Simulation summary

According to r2SCAN, harmonic, Li4ZnTeO6 (C2/m) has a lowest optical phonon at Γ (negative if imaginary) by r2SCAN of 92 cm⁻¹, a highest phonon at Γ without the LO shift by r2SCAN of 679 cm⁻¹, a lowest phonon among the waves that double the cell (negative if imaginary) by r2SCAN of 47 cm⁻¹, a most imaginary phonon (negative, or 0 if there is none) by r2SCAN of 0 cm⁻¹, a top of the phonon spectrum by r2SCAN of 771 cm⁻¹ and a mean phonon frequency by r2SCAN of 375 cm⁻¹.
At the an optimally tuned hybrid with spin-orbit coupling level, rhombohedral Sc6WO12 (R-3) shows a calculated band gap of 5.2 eV.
At the r²SCAN level, tetragonal CsPt4SiTe2 (P4/mmm) shows a shear modulus of 23 GPa and a Young's modulus of 61 GPa.
At the r²SCAN level, monoclinic CsLa4Zn2GeAsO5 (P2/m) shows a formation energy of -2.4 eV/atom.
At the r²SCAN level, the (001) surface of YMg2Au (Cmcm) shows a surface energy of 1.1 J/m2.
According to r²SCAN, Ta4Nb4NiBeSi2 (P4) has a mean energy of a set of vacancies of 3.24 eV.
At the GGA-PBEsol level, a neutral nitrogen vacancy in orthorhombic Mn4ScN5 (Immm) (N-rich) shows a formation energy of 0.2 eV.
At the r²SCAN level, orthorhombic BaIn4O7 (Cmcm) shows a bulk modulus of 135 GPa.
At the r²SCAN level, orthorhombic HoPdGa2 (Cmcm) (remark: 4f moments left out) shows a net magnetic moment of 0.0 μB/atom.
According to r²SCAN, monoclinic Pb4La2O7 (C2/m) has a formation energy of -2.2 eV/atom.
At the r²SCAN level, orthorhombic Sc2GeSe (Cmcm) shows a shear modulus of 55 GPa and a Young's modulus of 138 GPa.
According to GGA-PBEsol, a (0001)-oriented surface of rhombohedral LiZrTiTaC2S2 (R3m) has a surface energy of 0.8 J/m2.
According to r²SCAN, cubic Mn2AlTe4 (Fd-3m) has a shear modulus of 22 GPa and a Young's modulus of 58 GPa.
According to r2SCAN, against HSE06's band edges, interstitial gold in monoclinic CaGe4O9 (C2) has a defect's deepest level, from the nearer band edge of 1.70 eV.
According to r²SCAN, Hf2TaO5N (P21/c) has a shear modulus of 114 GPa and a Young's modulus of 297 GPa.
According to r²SCAN, monoclinic Sm9Fe8Ge12O48 (C2) has a bulk modulus of 140 GPa.
At the r2SCAN+rVV10 level, the (010) surface of HfTe5 (Cmcm) shows a work function of 4.5 eV.
According to r²SCAN, double perovskite La2MgSnO6 has a volume of 13 Å³/atom.
According to r2SCAN+rVV10, orthorhombic diantimony tritelluride (Pmma) has a shear modulus of 18 GPa and a Young's modulus of 44 GPa. Experimentally, Sb2Te3 (R-3m) has a shear modulus of 18 GPa (polycrystal, 300 K, resonant ultrasound) and a Young's modulus of 45 GPa (polycrystal, 300 K, resonant ultrasound).
According to r²SCAN, the (111) surface of HfIr (Cmcm) has a work function of 4.0 eV.
According to r2SCAN+U, harmonic, LiVO3 (P21/c) has a lowest optical phonon at Γ (negative if imaginary) by r2SCAN+U of 50 cm⁻¹, a highest phonon at Γ without the LO shift by r2SCAN+U of 1038 cm⁻¹, a lowest phonon among the waves that double the cell (negative if imaginary) by r2SCAN+U of 35 cm⁻¹, a most imaginary phonon (negative, or 0 if there is none) by r2SCAN+U of 0 cm⁻¹, a top of the phonon spectrum by r2SCAN+U of 1038 cm⁻¹ and a mean phonon frequency by r2SCAN+U of 399 cm⁻¹.
At the r²SCAN level, orthorhombic Ba6ZnSnO2 (Amm2) shows a formation energy of -1.3 eV/atom.
According to r2SCAN+rVV10, orthorhombic YSnS2I (Pnma) has a bulk modulus of 21 GPa.
According to r²SCAN, a (012)-oriented surface of orthorhombic HfB4O8 (Pnma) has a surface energy of 0.9 J/m2.
According to G0W0@r2SCAN, In2SeS2 (P-3m1) has a calculated band gap by G0W0 of 1.95 eV.
According to HSE, monoclinic Cs3Y2I9 (C2/c) has a calculated band gap of 3.7 eV.
At the r²SCAN level, a (321)-oriented surface of cubic Hf3TaRu4 (Im-3m) shows a surface energy of 2.5 J/m2.
According to r2SCAN+rVV10, tetragonal Zn3MoO6 (P-421m) has a density of 5.57 g/cm³, an energy above competing phases of 77 meV/atom and a cohesive energy of 4.62 eV/atom.
According to r2SCAN+rVV10, tetragonal scandium monotelluride (P4/nmm) has a bulk modulus of 60 GPa.
At the HSE level, monoclinic Sr2Al2S5 (C2/c) shows a net magnetic moment of 0.0 μB/atom.
According to r²SCAN, V17S32 (P1) has a volume of 18 Å³/atom.
According to r²SCAN, hexagonal KGa2Mo6N9 (P-6) has a bulk modulus of 172 GPa.